Simulation summary

When unstrained HfSiO4 (I41/amd) is measured, the static permittivity is 9.71 (powder, LCR meter at 1 MHz).
Task: estimate the DFT-PBE result for cubic hafnium(IV) silicate [F-43m, cubic] (+2% biaxial strain in (001), no Poisson relaxation).
Answer: ε_s 4.0

Task: estimate the HSE06@PBE result for cubic potassium hexabromoselenate(IV) [Fm-3m, cubic] (+2.25% biaxial strain in (001), no Poisson relaxation).
Answer: theoretical E_g^dir 3.026 eV

Q: What does DFT (LDA) give for tetragonal LiCu2Zn [P4/mmm, tetragonal] (remark: without LO-TO splitting)?
A: The maximum zone-center phonon frequency (no LO-TO splitting) is 503 cm-1.

Task: estimate the MACE-MPA-0 (machine-learned potential) result for CoPd [R-3m] (-1.5% uniaxial strain along [0001]).
Answer: total energy per atom referenced to zero strain 2.982 meV/atom and uniaxial stress (tension positive) -4.746 GPa

Task: estimate the HSE06@PBE result for monoclinic ordered Hf0.5Zr0.5O2 [P2_1/c, monoclinic] (strained +2.25% in shear between [001] and [010]).
Answer: theoretical band gap 5.74 eV

Task: estimate the DFT-PBEsol result for rhombohedral YInN2 [R-3m, rhombohedral].
Answer: theoretical band gap 1.52 eV

Q: What does DFT-PBEsol give for SnSi3C4 [P3m1] (+3% biaxial strain in the (0001) plane)?
A: The length of lattice vector a is 3.291 angstrom, the c-axis length is 10.47 angstrom, the D_calc is 4.245 g/cc, the average distance from each atom to its closest neighbor is 1.921 angstrom, the distance from silicon to the closest atom in its first coordination shell is 1.861 angstrom and the longest Si–X distance (X = first-shell neighbor) is 1.991 angstrom.

Task: estimate the PET-OMat-S+D3(BJ) (machine-learned potential) result for rhombohedral ordered Ge2.5Si0.5N4 [R-3m, rhombohedral].
Answer: E_form -0.32 eV atom⁻¹